According to r2SCAN meta-GGA, monoclinic CdHgTe2 in Cm has a volume of 35.4 Å³ per atom.
At the DFT-LDA level, trigonal K2As2SnS6 in P-3 shows a volume of 24.2 Å³ per atom. In experiments on it, the volume is 25.59 Å³/atom (293 K, diffraction).
According to DFT (PBE), orthorhombic HfZrO4 in Cmmm has a volume of 12.9 Å³ per atom.
At the DFT (PBE) level, orthorhombic PtPdGe2 in Pmn2_1 shows a volume of 16.7 Å³ per atom.
At the PET-MAD-S 1.6 (machine-learned potential) level, Rh shows a volume of 13.8 Å³ per atom. Measurements on it find a volume of 13.75 Å³/atom (diffraction).
At the SevenNet-l3i5+D3(BJ) (machine-learned potential) level, polar orthorhombic ZrO2 shows a volume of 11.6 Å³ per atom. Experiment gives ZrO2 (Pca21) a volume of 11.28 Å³/atom (diffraction).
At the LAK level, CsCl-type GdAg shows a volume of 26.1 Å³ per atom. Measurements on GdAg (Pm-3m) find a volume of 24.11 Å³/atom (diffraction).
According to DFT (PBEsol), cubic Co in Fm-3m has a volume of 10.4 Å³ per atom. In experiments on it, the volume is 11.13 Å³/atom (diffraction).
According to PET-MAD-S 1.6 (machine-learned potential), monoclinic TaVO5 in P2_1/m has a volume of 12.9 Å³ per atom. In experiments on TaVO5 (Pnma), the volume is 16.19 Å³/atom (diffraction).
According to DFT-LDA, monoclinic In2Si2O7 in C2/m has a volume of 11.8 Å³ per atom. In experiments on it, the volume is 11.89 Å³/atom (300 K, diffraction).
At the DFT (PBE) level, arsenopyrite-type CoSb2 shows a volume of 20.4 Å³ per atom.
According to DFT (PBEsol), PdAsP in Cc has a volume of 18.0 Å³ per atom.
According to DFT (PBEsol), InAlO3 in P63/mmc has a volume of 10.9 Å³ per atom.
According to DFT (PBE), monoclinic Lu2GaAlO6 in C2/m has a volume of 11.2 Å³ per atom.
According to DFT (PBE), tetragonal Sr2Pd4As2SbP in P4mm has a volume of 20.7 Å³ per atom.
At the PET-OMat-S+D3(BJ) (machine-learned potential) level, loellingite FeAs2 shows a volume of 14.8 Å³ per atom. When it is measured, the volume is 15.24 Å³/atom (diffraction).
According to EAM (force field), TiAl4 in R-3m has a volume of 16.5 Å³ per atom.
At the MACE-MPA-0+D3(BJ) (machine-learned potential) level, monoclinic TiGe2O6 in C2 shows a volume of 15.3 Å³ per atom.
According to PET-OMAD-S (machine-learned potential), SnGe3 in R3m has a volume of 25.7 Å³ per atom.
At the PET-OMat-S (machine-learned potential) level, FeSi-type CrSi shows a volume of 12.1 Å³ per atom. As measured, it has a volume of 12.33 Å³/atom (diffraction).
According to DFT (PBE), monoclinic SnSi5GeC5 in Pm has a volume of 13.0 Å³ per atom.
At the GFN1-xTB (tight binding) level, In2GaAl2P5 in R3m shows a volume of 23.5 Å³ per atom.
According to r2SCAN+rVV10, orthorhombic NiSi in Pmmn has a volume of 11.3 Å³ per atom. In the lab, NiSi (Pnma) shows a volume of 12.10 Å³/atom (diffraction).
According to DFT (PBE), monoclinic Ga6Al2AsP5Sb2 in Pm has a volume of 23.3 Å³ per atom.
At the MACE-MPA-0 (machine-learned potential) level, rhombohedral InCu3O2 in R-3m shows a volume of 16.0 Å³ per atom.
At the MACE-MPA-0 (machine-learned potential) level, rhombohedral Pb2STe in R-3m shows a volume of 31.3 Å³ per atom.
According to PET-OMAD-S (machine-learned potential), Mg2ZnO3 in Immm has a volume of 9.5 Å³ per atom.
At the DFT (PBEsol) level, orthorhombic TaVNbWO8 in Imm2 shows a volume of 10.9 Å³ per atom.
At the DFT (PBEsol) level, L10 PdPt in P4/mmm shows a volume of 14.7 Å³ per atom.
At the DFT (PBE) level, orthorhombic Ge2Sc3SbSe4Te4 in C222 shows a volume of 27.7 Å³ per atom.
According to SevenNet-0 (machine-learned potential), NaLiNb2O6 in R3 has a volume of 12.0 Å³ per atom.
According to DFT (PBEsol), monoclinic Ti2SiO6 in C2 has a volume of 17.6 Å³ per atom.